GGA-PBEsol predicts that orthorhombic intermetallic MnFe4Pt3 (Pmm2) (remark: not the ground state; doubtful) has a magnetic moment per atom of 1.0 μ_B/atom.
PET-MAD-S 1.6 (machine-learned potential) predicts that cubic intermetallic Ba2Au6In (Fm-3m) has a formation enthalpy of -0.6 eV per atom.
r²SCAN+SOC predicts that tetragonal Sr2Cu2BiSb (strontium copper bismuth antimonide) (P-4m2) has a volume per atom of 27 Å^3/atom.
GGA-PBEsol predicts that orthorhombic V3MoGe8 (vanadium molybdenum germanide) (Immm) has a formation enthalpy of -0.2 eV per atom.
PET-OMat-S (machine-learned potential) gives tetragonal Ta2B (tantalum boride) (I4/mcm) (+1.5% axial strain in the [100] direction) a strain energy per atom of 4.025 meV/atom and a longitudinal stress in uniaxial tension (+) or compression (−) of 6.180 GPa.
SevenNet-0 (machine-learned potential) predicts that La2ScAlO6 (P-6m2) has a volume per atom of 18 Å^3/atom.
DFT-LDA predicts that Mg2Cr2O7 (C2/m) (spins parallel) has a magnetic moment per atom of 0.2 μ_B/atom.
OFR2 predicts that tetragonal Sr4Rh2Au2CN (I4/mmm) (remark: doubtful: it includes the strain energy of another functional's geometry) has a formation enthalpy of -0.6 eV per atom.
DFT-LDA predicts that tetragonal Si2ZrGeO8 (I-42m) has a calculated direct band gap of 3.640 eV.
GFN1-xTB (tight binding) predicts that orthorhombic Ag2ZnI4 (silver zinc iodide) (Aem2) has a calculated energy band gap of 2.2 eV.
r²SCAN predicts that tetragonal SrPb2SnTe4 (strontium lead tin telluride) (P4/mmm) (+0.75% shear, axes [110] and [001]) has an average electron effective mass of 0.15 m_e.
HSE predicts that tetragonal Ba4Hf3O10 (barium hafnium oxide) (I4/mmm) (-1% axial strain in the [001] direction) has a calculated direct band gap of 5.263 eV, a strain energy per atom of 1.210 meV/atom and a longitudinal stress in uniaxial tension (+) or compression (−) of -2.365 GPa.
r²SCAN predicts that tetragonal intermetallic Sr2Cd3ZnGa4 (P-4m2) (remark: doubtful) has a near-Fermi-level density of states (DOS, window half-width ≈ 0.2 eV) of 0.330 states/eV per atom.
GGA-PBEsol gives rhombohedral intermetallic Pd4In3 (R-3) a volume per atom of 17 Å^3/atom.
GGA-PBEsol predicts that CuGa2PSe2 (I-4m2) has a compression modulus of 75 GPa.
r²SCAN predicts that monoclinic CsCrSb2S7 (C2) has a magnetic moment per atom of 0.3 μ_B/atom.
HSE gives monoclinic Ba2Sr2TiGeS8 (Pm) (in the unit cell of Ba2Sr2PbGeS8) a calculated energy band gap of 3.3 eV.
PET-OMat-S (machine-learned potential) predicts that orthorhombic Lu2IrCrO8 (lutetium iridium chromium oxide) (Cmmm) (remark: without LO-TO splitting) has a highest phonon wavenumber at q = 0 (without LO–TO splitting) of 732 cm-1.
PET-OMat-S (machine-learned potential) gives tetragonal intermetallic ZnPd2In (P4/mmm) (remark: without LO-TO splitting) a highest phonon wavenumber at q = 0 (without LO–TO splitting) of 172 cm-1.
RPA@r²SCAN predicts that rhombohedral AsS2 (R-3m) has a formation enthalpy of 0.0 eV per atom.
r²SCAN predicts that wollastonite-type CaGeO3 has an a of 7.320 Å, a lattice parameter b of 7.558 Å, a length of lattice vector c of 8.151 Å, a D_calc of 3.664 g/cm3, an average distance from each atom to its closest neighbor of 1.854 Å and a shortest Ge–neighbor distance in the first coordination shell of 1.710 Å. As measured, it has a = 7.269, b = 7.526, c = 8.094 Å (single crystal, single-crystal X-ray diffraction, on the paper's own axes) and a density of 3.75 g/cm³ (wollastonite type).
r²SCAN gives Al (Fm-3m) a compression modulus of 93 GPa. Experiment gives Al (Fm-3m) a bulk modulus of 70 GPa (approximate).
TASK predicts that tetragonal YbFCl (P4/nmm) (pressure: 6 GPa) (remark: 4f levels left out) has a hole eff. mass (directional harmonic avg.) of 1.346 m_e and an optical transition energy (median) of 13.12 eV.
r²SCAN gives monoclinic CrIBr2 (C2) (non-spin-polarized) (remark: doubtful: it includes the strain energy of another functional's geometry) an E − E(FM start) of 2417 meV per Cr atom.